Simulation summary

| Crystal | Space group | System | Method | Remark | Result | expt. |
|---|---|---|---|---|---|---|
| Ga₄CoMg | Pmma, #51 | - | r²SCAN | - | ρ_calc 6.37 g cm⁻³; formation energy ΔEcp relative to the most competing phases 23 meV atom⁻¹; E_coh 3.13 eV per atom; DOS at the Fermi level 0.20 per eV per atom | - |
| antimony arsenide | Pnma, #62 | - | r2SCAN+rVV10 | - | cell volume per atom 26.5 Å³/atom | SbAs (R-3m): volume = 25.35 Å³/atom (diffraction) |
| CaGeB₂O₆ | R3̄, #148 | - | r²SCAN | - | elastic shear modulus 75 GPa; elastic modulus 192 GPa | - |
| Ba₂Ge₄Te₃Se₇ | R32, #155 | - | r2SCAN+rVV10 | - | elastic shear modulus 15 GPa; elastic modulus 37 GPa | - |
| Zn₂Ir | I4/mmm, #139 | - | r2SCAN+rVV10, from the Fermi surface | - | direction-averaged plasma frequency 5.82 eV | - |
| orthorhombic yttrium orthoaluminate | - | - | r²SCAN | - | ρ_calc 5.35 g cm⁻³; formation energy ΔEcp relative to the most competing phases -2 meV atom⁻¹; E_coh 6.88 eV per atom | density = 5.37 g/cm³ (298 K, Ce-activated) |
| (101̄1) TmGeO surface | P3̄m1, #164 | - | r²SCAN | - | surface energy 1.08 J m-2 | - |
| Cs2BiVO6 | P21/m | - | r²SCAN | - | cell volume per atom 20.4 Å³/atom | - |
| Au₁₈Mg₁₆La₆Ba₇Te₁₃ | P4/mmm, #123 | - | PBEsol | - | ΔEf -1.03 eV per atom | - |
| (0001) Rh₃Fe₂LiO₈ surface | R3̄m, #166 | - | r2SCAN+U | may be polar | surface energy 0.96 J m-2 | - |
| AcSbSe₃ | P2₁/c, #14 | - | r2SCANh | without LO-TO splitting | top zone-centre optical mode 235 cm⁻¹ | - |
| Pr₄Na₅Ge₄O₁₆F | I4̄, #82 | - | r²SCAN | 4f moments left out | magnetization M 0.00 μB per atom | - |
| Mo₃HfCs₂O₁₂ | R32, #155 | - | r2SCAN+U | - | B0 78 GPa | - |
| Fe₂Mn₃ | P4₁32, #213 | - | r²SCAN | - | ΔEf 0.11 eV per atom | - |
| Ge₃SiO₈ | Cmmm, #65 | temperature: 300 | HSE06 | - | HSE06 κph(300 K) along the crystallographic c axis from the Peierls–Boltzmann equation 48.08 W/mK | - |
| Ti3Ru3P2S | P-6 | - | r2SCAN+rVV10 | - | elastic shear modulus 105 GPa; elastic modulus 274 GPa | - |